Calculated properties

When Hf₂TiSiO₈ (I-4m2, tetragonal) (+3.6% shear strain between [110] and [001]) is calculated with LAK, the electron band mass is 1.81 m_e.

When spinel magnesium orthogermanate is calculated with MACE-MPA-0 (machine-learned potential), the volume per atom is 10 Å^3/atom. Experimentally, Mg2GeO4 (Fd-3m) has a volume of 10.01 Å³/atom (diffraction).

When KCl (potassium chloride) is calculated with GW (G₀W₀@PBE), the calculated smallest direct gap is 7.899 eV. Experiment gives it a band gap of 8.4 eV (rocksalt).

We ran MACE-MPA-0 (machine-learned potential) on ZrTi3NbN5 (I4mm) and found that its volume per atom is 11 Å^3/atom.

We ran DFT-PBEsol on Hf₂CN (R-3m, rhombohedral) and found that its lattice parameter a is 3.219 Å, its unit cell dimension c is 15.76 Å, its crystallographic density Dx is 13.49 g/cc and its mean NN distance is 2.271 Å.

We ran PW91 on GeZrN₂ (P-6m2, hexagonal) and found that its formation energy per atom is -0.6 eV per atom.

When PbCdTe2 (P3m1) is calculated with DFT (LDA), the electron band mass is 0.29 m_e.

We ran rev-vdW-DF2 on CoAuSb₄ (C2/m, monoclinic) and found that its mean bond length between the Sb site and its 8 nearest neighbours is 3.017 Å.

When LuCrO3 (Pnma) (at 3 GPa) is calculated with PBE0 (remark: not the ground state), the magnetic moment per atom is 0.6 μ_B/atom.

We ran SevenNet-0 (machine-learned potential) on ordered PbS₀.₅Se₀.₅ (P4/mmm, tetragonal) (remark: without LO-TO splitting) and found that its top zone-centre optical mode is 69 cm-1.

We ran DFT-r2SCAN on ordered Hf₀.₅Zr₀.₅VSi₂ (Pmm2, orthorhombic) and found that its volume per atom is 16 Å^3/atom.

We ran DFT-r2SCAN on maricite sodium manganese phosphate (remark: not the ground state) and found that its magnetic moment per atom is 0.7 μ_B/atom.

We ran rigid-ion Morse (force field) on SrSnO₃ (strontium stannate) (Imma, orthorhombic) and found that its energy difference ΔE with respect to the I4/mcm phase is -0.12 meV atom⁻¹.

We ran DFT (LDA) on HfV₃O₈ (P-4m2, tetragonal) and found that its density of states N(E) averaged over approximately EF ± 0.4 eV is 0.568 states/eV per atom, its spin polarisation in the vicinity of the Fermi level is 84.20 % and its max. atomic spin moment ms is 0.843 Bohr magnetons.

When HfMoWTiO8 (Pmmm) is calculated with DFT-PBE, the magnetic moment per atom is 0.2 μ_B/atom.

We ran DFT-PBE on WTiSe₂Te₂ (P-6m2, hexagonal) and found that its calculated E_gap is 0.0 eV.

When Cu4NH (P-43m) (+1.2% biaxial strain in the (001) plane) is calculated with DFT-PBEsol, the volume per atom is 11 Å^3/atom.

We ran DFT-PBEsol on HfTa₂Nb₂C₅ (P1, triclinic) (P1 order) and found that its density of states N(E) averaged over approximately EF ± 0.4 eV is 0.311 states/eV per atom and its ΔE relative to the Cm configuration is -2.578 meV atom⁻¹.

When Sr₂ScNbO₆ (Amm2, orthorhombic) (+1.5% biaxial strain in the (010) plane) is calculated with DFT-PBEsol, the electron band mass is 1.71 m_e.

When Lu₄InNbO₁₀ (Cc, monoclinic) is calculated with DFT-PBE, the volume per atom is 16 Å^3/atom.

We ran DFT (LDA) on B3 zinc oxide and found that its shear modulus (VRH average) is 40.30 GPa, its Hill-averaged Young's modulus is 111.7 GPa, its elastic constant C11 is 188.8 GPa, its elastic constant C12 is 150.1 GPa and its elastic constant C44 is 65.52 GPa. In experiments on ZnO (P63mc), the shear modulus is 45.5 GPa (298 K, isotropic average from single-crystal elastic constants). In experiments on ZnO (wurtzite, P63mc), the Young's modulus is 124 GPa.

We ran DFT-PBE on CdB₂ZrO₆ (R-3, rhombohedral) and found that its volume per atom is 11 Å^3/atom.

When CuZr (Pm-3m) (+3% biaxial strain in the (111) plane, other dimensions held) is calculated with EAM (force field), the E_strain is 25.19 meV atom⁻¹ and the average in-plane stress (tensile positive) is 7.531 GPa.

We ran PET-MAD-S 1.6 (machine-learned potential) on ordered In₂S₁.₅Se₁.₅ (R32, rhombohedral) (-1.2% biaxial strain in the (10-10) plane) and found that its volume per atom is 24 Å^3/atom.

We ran GW (G₀W₀@PBE) on CuSbOSe (R3m, rhombohedral) (remark: doubtful: the k-points may have missed a band edge, or a crossing of bands) and found that its calculated E_gap is 0.7 eV.

When rock-salt indium phosphide (on the lattice of InAs) is calculated with DFT-PBE, the density of states N(E) averaged over approximately EF ± 0.2 eV is 0.653 states/eV per atom and the mean magnitude of the group velocity on the Fermi surface is 6.556 10⁵ m/s.

When BaTaS3 (P63/mmc) is calculated with PET-OMat-S (machine-learned potential), the volume per atom is 24 Å^3/atom. Measurements on it find a volume of 23.31 Å³/atom (diffraction).

When Co₂Pt₅IrSi₈ (Cm, monoclinic) is calculated with MACE-MPA-0 (machine-learned potential), the volume per atom is 14 Å^3/atom.

We ran DFT-r2SCAN on Be₁₂Pt (I4/mmm, tetragonal) (+1.5% uniaxial strain along [001]) and found that its volume per atom is 9 Å^3/atom.

We ran DFT-PBE on ZnAl₂O₄ (zinc aluminate) (Pnma, orthorhombic) and found that its harmonic mean of the directional hole effective masses is 1.644 m_e.

We ran PET-MAD-S 1.6 (machine-learned potential) on a sheet of Si₃H (remark: without LO-TO splitting) and found that its top zone-centre optical mode is 2160 cm-1.

We ran DFT-r2SCAN on SnSi3C2Ge2 (Pmm2) and found that its d_max from Ge to its first coordination shell is 2.407 Å.